DFT results

Calculations on the (001) Pt₂Pd₅ surface (C2/m) (6.1 Å thick film) with HSE06 yield a work function of 4.87 eV.
With LDA, we obtain for InAl3AsSb3 (Cm) a hole mass (harmonic mean over directions) of 0.121 m_e.
Experimentally, Ag3Sn (Pmmn) has a volume of 18.49 Å³/atom (diffraction). Calculations on Ag₃Sn (I4/mmm) with r²SCAN yield a volume of 18.9 Å³ per atom.
With vdW-DF2, we obtain for a germanium dopant on a silicon site (Ge_Si) (5-fold site) in La₂TiRh₄Si₃ (C222) (site fraction 1/9) a density of states within about 0.4 eV of the Fermi level of 0.719 states/eV per atom.
With r²SCAN, we obtain for Cs₂La₂SnPbF₁₂ (P3) a formation energy of -3.49 eV per atom.
With r²SCAN, we obtain for the (001) Cr₄SnS₈ surface (F4̄3m) (10.0 Å thick film) a mean distance to the nearest neighbour of 2.360 Å, a distance between the film's outermost nuclei of 7.916 Å and a shortest distance between two atoms of 2.277 Å.
Calculations on the (010) double perovskite La₂ZnPtO₆ surface (5.7 Å thick film) with HISS yield a calculated smallest direct gap of 1.449 eV.
Calculations on the (110) Pd₂AgSb surface (Fm3̄m) (9.1 Å thick film) with PBEsol yield a surface energy of 0.92 J/m².
Calculations on the (100) In₃P₂As surface (C2) (6.3 Å thick film) with PBEsol+D3 yield an ionization energy of 5.10 eV.
Calculations on a neutral vacant selenium site (Vac_Se) in Cu₂Ga₂SeTe₃ (C2) (32-atom simulation cell) with SG4 yield a calculated widest gap near the Fermi level of 0.228 eV and a calculated gap between filled and empty levels of 0.228 eV.
Calculations on neutral interstitial boron (Bᵢ) in Hf₃ZrIn₃ (P6₃/m) (28-atom simulation cell) with HSE06 yield a density of states within about 0.4 eV of the Fermi level of 0.479 states/eV per atom.
Calculations on Pb substituting for Al in Sr2CaPt7Al2 (R-3m) (25% Pb) with r²SCAN yield a lattice constant a of 5.622 Å, a lattice constant c of 25.57 Å, a mean distance from the doped site to its 6 nearest neighbours of 2.679 Å and a change in volume per atom of 2.754 %.
Calculations on Zr substituting for Hf in Ti2HfCN2 (P-3m1) (12.5% Zr) with r²SCAN yield a density of states within about 0.4 eV of the Fermi level of 0.329 states/eV per atom.
Calculations on Ba₂DySbO₆ (Fm3̄m) with r²SCAN yield a magnetic moment of 0.50 μB per atom.
Calculations on a neutral vacant antimony site (Vac_Sb) (site 4 of 4) in InGa₄AlSb₆ (Cm) (relative to the pure elements, supercell of 36 atoms) with BLYP (remark: doubtful: it includes the strain energy of another functional's geometry) yield a formation energy of 1.49 eV.
Calculations on Sc8As3Se4 (C2/m) with r2SCAN+SOC yield a density of states within about 0.4 eV of the Fermi level of 0.468 states/eV per atom.
With optB88-vdW, we obtain for 1T-SiTe₂ (P3̄m1) a density of states within about 0.4 eV of the Fermi level of 0.512 states/eV per atom.
Calculations on Ti₄FeRh (P4/mmm) with PET-OMat-S (machine-learned potential) yield a volume of 14.8 Å³ per atom.
With r2SCAN+D3(BJ), we obtain for a neutral vacant chlorine site (Vac_Cl) (1-fold site) in ICl (Cm) (32-atom simulation cell) a mean outward shift of the defect site's first shell of neighbours of -0.889 Å and a largest shift of a host atom of 1.023 Å.
Measurements on AgInTe2 (I-42d) find a = 6.42, c = 12.59 Å (chalcopyrite, 298 K). With r²SCAN, we obtain for AgInTe2 (I-42d) (remark: doubtful: the k-mesh, or the interpolation on it, may be too coarse) a lattice constant a of 6.554 Å and a lattice constant c of 12.72 Å.
Calculations on the (101) NiCu₄ surface (I4/mmm) (7.4 Å thick film) with HSE06 (remark: doubtful: it includes the strain energy of another functional's geometry) yield a surface energy of 1.71 J/m².
Calculations on the (110) surface of Sc4AuSe3 (P2/c) (9.8 Å film) with r²SCAN yield a mean distance to the nearest neighbour of 2.630 Å, a distance between the film's outermost nuclei of 9.048 Å and a shortest distance between two atoms of 2.533 Å.
Calculations on Cd substituting for In (site 1 of 3) in In5GaSb6 (Pmm2) (1 in 20) with PBEsol (remark: doubtful) yield a substitution energy of 0.31 eV.
With PBEsol, we obtain for the (100) surface of ScHfTaO6 (P42nm) (4.8 Å film) an electron affinity of 3.71 eV.